| Formula | Symmetry | System | Functional | Remark | Result | measured |
|---|---|---|---|---|---|---|
| AuCdPdPt | P2/m | +1.5% (001) biaxial strain | PET-OMat-S (machine-learned potential) | - | average volume per atom 17.3 Å³/atom | - |
| B$_{4}$CoFe$_{3}$ | Pm | +1% axial strain in the [001] direction | PET-OMat-S (machine-learned potential) | - | average volume per atom 7.9 Å³/atom | - |
| GeO$_{6}$Si$_{2}$ | C222 | (100) biaxial strain, ε$_{∥}$ = +3.6%, ε$_{⊥}$ = 0 | r²SCAN | doubtful | hole effective mass m$_{h}$* harmonically averaged over directions 2.805 m₀ | - |
| Ga$_{2}$GeMgN$_{4}$ | Pmm2 | +1% (001) biaxial strain | PET-MAD-S 1.6 (machine-learned potential) | - | energy relative to the unstrained structure 1.654 meV per atom; mean biaxial stress (tension positive) 2.238 GPa | - |
| Ge$_{2}$O$_{6}$SnZr | R3m | 9 GPa | PBEsol | - | average volume per atom 13.0 Å³/atom | - |
| Al$_{2}$Ga$_{4}$P$_{5}$Sb | Cm | +0.8% (010) biaxial strain | PBEsol | - | length of lattice vector a 20.60 Å; b 3.913 Å; c-axis lattice parameter 6.863 Å; mass density 3.879 g/cm³; avg. NN distance r$_{NN}$ 2.384 Å; shortest P–X distance (X in the first shell) 2.337 Å | - |
| alpha-AlAsO$_{4}$ | - | in the AlPO$_{4}$ lattice | LAK | - | electron band mass 0.46 m₀ | - |
| inverse spinel Ga$_{2}$MgO$_{4}$ | Imma | -2.4% axial strain in the [010] direction | r²SCAN | doubtful | hole effective mass m$_{h}$* harmonically averaged over directions 1.564 m₀ | - |
| O$_{8}$SiWY$_{2}$ | I$\bar{4}$ | - | PBEsol | - | length of lattice vector a 5.029 Å; c-axis lattice parameter 10.89 Å; mass density 6.246 g/cm³; avg. NN distance r$_{NN}$ 1.830 Å; shortest Y–X distance (X in the first shell) 2.268 Å; longest Y bond length in the first coordination shell 2.421 Å | - |
| Li$_{3}$NbS$_{4}$ | P$\bar{4}$3m | +2.25% (001) biaxial strain | GW (G₀W₀@PBE) | - | theoretical lowest direct bandgap 5.399 eV | - |
| Br$_{3}$Cs$_{2}$H$_{3}$Pb$_{2}$ | Pmm2 | - | PBEsol | - | theoretical lowest direct bandgap 1.004 eV | - |
| AgCuO$_{6}$Ta$_{2}$ | R32 | +0.5% axial strain in the [0001] direction | PBEsol | - | average volume per atom 11.5 Å³/atom | - |
| BGaP$_{2}$ | R3m | +1% (0001) biaxial strain | PBE | - | average volume per atom 16.4 Å³/atom | - |
| AgAs$_{2}$CuMn$_{2}$ | Pm | uniaxial [100] strain of +1.5%, laterally clamped | PBE | - | net spin moment 0.00 Bohr magnetons per atom | - |
| HfS$_{4}$Sn | P3m1 | - | HSE06 | - | theoretical lowest direct bandgap 2.642 eV | - |
| BiBr$_{6}$Cs$_{2}$Cu | Fm$\bar{3}$m | - | B3LYP | - | theoretical lowest direct bandgap 3.142 eV | - |
| GaS | - | 2D slab, both in-plane lattice constants changed by +4.5% | LAK | - | EA 4.21 eV | - |
| O$_{4}$SiSn | I$\bar{4}$m2 | - | PBEsol | - | wavenumber of the lowest-lying optical phonon at the Brillouin zone centre (negative if imaginary) 148.9 cm^-1; average high-frequency dielectric constant 3.720; orientationally averaged refractive index in the long-wavelength limit 1.929; linear birefringence (e-ray index minus o-ray index) 0.025 | - |
| TiCu | R-3m | - | LDA | doubtful: it includes the strain energy of another functional's geometry | ΔE$_{f}$ 0.09 eV/atom | TiCu (P4/nmm): formation enthalpy -22.2 kJ/mol (powder, calorimetry) |
| SSe$_{3}$Sn$_{2}$ | P3m1 | - | PBE+D3(BJ) | - | average volume per atom 23.6 Å³/atom | - |
| GeSi$_{3}$ | Cm | uniaxial [100] strain of +1.5%, laterally clamped | GFN1-xTB (tight binding) | - | hole effective mass m$_{h}$* harmonically averaged over directions 0.256 m₀; energy relative to the unstrained structure 2.261 meV per atom; uniaxial tensile stress (negative in compression) 2.097 GPa | - |
| S$_{2}$SeSn$_{4}$Te | Pm | (001) biaxial strain, ε$_{∥}$ = +2.4%, ε$_{⊥}$ = 0 | rVV10 | - | hole effective mass m$_{h}$* harmonically averaged over directions 1.315 m₀; energy relative to the unstrained structure 7.362 meV per atom; mean biaxial stress (tension positive) 1.572 GPa | - |
| LaO$_{3}$Sc | P3m1 | - | PBE | - | electron band mass 1.07 m₀ | - |
| Co$_{7}$NiTa$_{4}$ | C2/m | - | PET-OMat-S (machine-learned potential) | without LO-TO splitting | maximum zone-center phonon frequency (no LO-TO splitting) 368 cm^-1 | - |